DFT results

orthorhombic Sc$_{6}$Zn$_{2}$Cd$_{3}$Si (scandium zinc cadmium silicide) (No. 38) was studied in N12, where its density of states within about 0.4 eV of the Fermi level equals 0.807 states/eV per atom.
Within DFT-r2SCAN, a La-on-Ba substitution (La$_{Ba}$) (14-fold site) in orthorhombic Ba$_{5}$P$_{4}$ (barium phosphide) (No. 64) (site fraction 1/20) is found to have a lattice constant a of 16.51 Å, a lattice constant b of 8.384 Å, a lattice constant c of 8.466 Å, a mean distance from the doped site to its 14 nearest neighbours of 3.659 Å and a change in volume per atom of -1.052 %.
monoclinic Ti$_{2}$MnS$_{6}$ (titanium manganese sulfide) (No. 12) was studied in DFT-HSE06 (remark: doubtful: it includes the strain energy of another functional's geometry), where its energy of formation equals -1.15 eV per atom.
Within r²SCAN+rVV10, triclinic Re$_{2}$SeTe$_{3}$ (No. 2) (remark: doubtful: it includes the strain energy of another functional's geometry) is found to have an energy of formation of -0.20 eV per atom.
Within rigid-ion Morse (force field), Si2GeO6 (Cm) is found to have a volume of 9.1 Å³ per atom.
MgCd2HgTe4 (I-4) was studied in MACE-MPA-0+D3(BJ) (machine-learned potential), where its volume equals 34.7 Å³ per atom.
monoclinic LiLa$_{3}$Ti$_{4}$O$_{12}$ (lithium lanthanum titanium oxide) (No. 8) was studied in DFT-r2SCAN, where its density of states within about 0.4 eV of the Fermi level equals 0.321 states/eV per atom.
Within HSEsol, the (110) surface plane of cubic SrAuBi intermetallic (No. 216) (film 12.5 angstroms in thickness) is found to have a computed smallest direct gap of 0.373 eV.
Within DFT-PBEsol, monoclinic SrScAu$_{2}$Zn$_{2}$ intermetallic (No. 12) is found to have a density of states within about 0.4 eV of the Fermi level of 0.700 states/eV per atom, a shear modulus (Hill average) of 19.31 GPa, a Young's modulus (Hill average) of 53.00 GPa, a Poisson's ratio (Hill average) of 0.372, a longitudinal speed of sound in a polycrystal of 3.303 km/s and a transverse speed of sound in a polycrystal of 1.491 km/s.
The (101) surface plane of tetragonal Cr$_{8}$Rh intermetallic (No. 139) (film 10.8 angstroms in thickness) was studied in DFT-HSE06 (remark: doubtful: it includes the strain energy of another functional's geometry), where its surface energy equals 3.36 J/m².
A neutral native Nb interstitial (Nb$_{i}$) in tetragonal KBa$_{3}$Nb$_{4}$O$_{12}$ (potassium barium niobium oxide) (No. 123) (calculated in a cell of 40 atoms) was studied in DFT-r2SCAN, where its largest shift of a host atom equals 0.468 Å.
The (100) surface of CaAu2Zn5 (Immm) (9.5 Å film) was studied in DFT-HSE06, where its density of states within about 0.2 eV of the Fermi level equals 0.384 states/eV per atom.
tetragonal Y$_{3}$Ru$_{2}$Ni intermetallic (No. 123) was studied in HISS, where its density of states within about 0.4 eV of the Fermi level equals 0.354 states/eV per atom.
A neutral native Zr interstitial (Zr$_{i}$) in cubic Zr$_{4}$As$_{3}$ (zirconium arsenide) (No. 220) (Zr-rich case, periodic cell with 28 atoms) was studied in DFT-r2SCAN, where its defect formation energy equals 4.87 eV.
Within DFT-HSE06, the neutral Sb vacancy (V$_{Sb}$) in tetragonal Ta$_{2}$NbSb (tantalum niobium antimonide) (No. 131) (relative to the pure elements, supercell of 32 atoms) (remark: doubtful: it includes the strain energy of another functional's geometry) is found to have a defect formation energy of 5.92 eV.
Within TASK, a Te-on-Se substitution (Te$_{Se}$) (3-fold site) in orthorhombic TiSe$_{5}$ (titanium selenide) (No. 63) (5% Te-doped) is found to have a computed gap between filled and empty levels of 0.042 eV.
Within v2-sregTM, a neutral Pt-on-Si antisite (site 2 of 3) in La2ScPt3Si4 (P-4m2) (30-atom cell) is found to have a density of states within about 0.4 eV of the Fermi level of 0.498 states/eV per atom.
Within r²SCAN+rVV10, a Ni-on-Co substitution (Ni$_{Co}$) (next to 9 Co and 3 Rh) in trigonal RhCo$_{2}$Ag intermetallic (No. 156) (site fraction 1/18) is found to have a spin polarisation near the Fermi level of -47.07 %, a net spin moment of the cell of 39.3 μB and a largest spin moment on one atom of 2.137 μB.
A neutral interstitial H atom (H$_{i}$) in rhombohedral Ga$_{2}$In$_{2}$P$_{3}$As (No. 160) (calculated in a cell of 48 atoms) was studied in r²SCAN+rVV10 (remark: doubtful), where its net spin moment of the cell equals 0.500 μB and its largest spin moment on one atom equals 0.030 μB.
Within BEEF-vdW, the (110) surface of Mn3Co5Ni2 (P4/mmm) (5.2 Å film) (remark: not the ground state) is found to have a net moment of 2.12 μB per atom.
Within DFT-PBEsol, the (110) surface of PdAgZn2 (P4/mmm) (8.0 Å film) (remark: doubtful) is found to have a density of states within about 0.2 eV of the Fermi level of 0.336 states/eV per atom.
Within DFT-PBEsol, a neutral Se-on-Pb antisite defect (Se$_{Pb}$) (next to 4 S and 2 Se) in tetragonal Pb$_{4}$SSe$_{3}$ (No. 123) (relative to the pure elements, supercell of 32 atoms) (remark: doubtful) is found to have a defect formation energy of 2.65 eV.
Within DFT-PBEsol, triclinic Al$_{5}$InGa$_{6}$O$_{18}$ (aluminum indium gallium oxide) (No. 1) is found to have an onset of strong absorption (10 per μm) of 4.359 eV, a reflectance at 589 nm of 8.648 %, a refractive index at 589 nm of 1.833, an extinction coefficient at 589 nm of 0.000, a refractive index at 193 nm of 1.847 and an extinction coefficient at 193 nm of 0.474.
monoclinic IrAu$_{2}$Zn$_{6}$ intermetallic (No. 12) was studied in DFT (LDA), where its density of states within about 0.4 eV of the Fermi level equals 0.258 states/eV per atom.
InGaAl2N4 (C2/m) was studied in DFT-PBEsol, where its computed band gap equals 2.03 eV.
Within DFT-PBEsol, trigonal Ba$_{5}$Cr$_{5}$O$_{14}$ (barium chromium oxide) (No. 164) (remark: not the ground state) is found to have a largest spin moment on one atom of 2.008 μB. Measurements on it find an ordered moment of 2.1 μB (5-layer polytype, for Cr, 5 K, neutron powder diffraction).
Within PET-OMat-S (machine-learned potential), hexagonal TiZnGa intermetallic (No. 187) is found to have an energy of formation of -0.33 eV per atom.
orthorhombic Al$_{10}$Ge$_{2}$O$_{19}$ (No. 36) was studied in DFT-HSE06, where its lattice constant a equals 5.864 Å, its lattice constant b equals 30.51 Å and its lattice constant c equals 7.747 Å.
The (11$\bar{2}$0) surface plane of rhombohedral LaAuO (lanthanum gold oxide) (No. 166) (film 4.1 angstroms in thickness) was studied in r²SCAN+D3(BJ)-ATM, where its surface energy equals 0.86 J/m².
orthorhombic NbVMo$_{3}$ intermetallic (No. 63) was studied in r²SCAN+rVV10, where its volume equals 15.4 Å³ per atom.
Within r²SCAN+rVV10, the (0001) surface plane of rhombohedral Ir$_{2}$CoAl$_{4}$ intermetallic (No. 166) (film 19.9 angstroms in thickness) is found to have a surface energy of 1.84 J/m².
Within r²SCAN0, a neutral S-on-Pt antisite defect (S$_{Pt}$) in monoclinic PtZrSSe$_{3}$ (No. 6) (calculated in a cell of 24 atoms) is found to have a computed widest gap near the Fermi level of 1.669 eV and a computed gap between filled and empty levels of 1.669 eV.